{"compound": "B2 InRh", "measured": "volume = 16.32 Å³/atom (diffraction)", "method": "GGA-PBEsol", "cell volume per atom [Å³ per atom]": 16.2}
{"compound": "CdHg3STe3", "space_group": "Pmm2", "method": "GGA-PBEsol", "cell volume per atom [Å³ per atom]": 32.0}
{"compound": "RbYTl2I6", "space_group": "R3", "method": "r²SCAN", "cell volume per atom [Å³ per atom]": 48.9}
{"compound": "AlGaIn8P4Sb6", "space_group": "C2", "method": "r²SCAN", "cell volume per atom [Å³ per atom]": 29.9}
{"compound": "Al3Sc3Si2Zn", "space_group": "P-62m", "method": "MACE-MPA-0 (machine-learned potential)", "cell volume per atom [Å³ per atom]": 17.2}
{"compound": "Ir3MgV2", "space_group": "P4/mmm", "method": "r²SCAN", "cell volume per atom [Å³ per atom]": 14.2}
{"compound": "As2Ga3In3P2Sb2", "space_group": "C2", "method": "MACE-MPA-0+D3(BJ) (machine-learned potential)", "cell volume per atom [Å³ per atom]": 26.6}
{"compound": "Ba4BiSb3Zn2", "space_group": "Cm", "method": "GGA-PBEsol", "cell volume per atom [Å³ per atom]": 35.5}
{"compound": "Rh5Sc4Zr", "space_group": "P4/mmm", "method": "PET-OMat-S (machine-learned potential)", "cell volume per atom [Å³ per atom]": 17.1}
{"compound": "RhS4Sb3Se4", "space_group": "C2/m", "method": "r²SCAN+D3(BJ)", "cell volume per atom [Å³ per atom]": 23.4}
{"compound": "Ag7AuCuSn2", "space_group": "Cm", "method": "PET-OMat-S (machine-learned potential)", "cell volume per atom [Å³ per atom]": 18.4}
{"compound": "monoclinic Cu2GeS3", "space_group": "Cc", "method": "PET-OMAD-S (machine-learned potential)", "cell volume per atom [Å³ per atom]": 17.9}
{"compound": "BiCu3S4", "space_group": "P-43m", "method": "SOGGA11", "cell volume per atom [Å³ per atom]": 20.5}
{"compound": "GeMn2", "space_group": "I4/mmm", "method": "r²SCAN", "cell volume per atom [Å³ per atom]": 15.3}
{"compound": "BiGeTe2Y4", "space_group": "P2/m", "method": "BEEF-vdW", "cell volume per atom [Å³ per atom]": 29.5}
{"compound": "BCa2Rh6", "space_group": "Fm-3m", "method": "r²SCAN+rVV10", "cell volume per atom [Å³ per atom]": 14.8}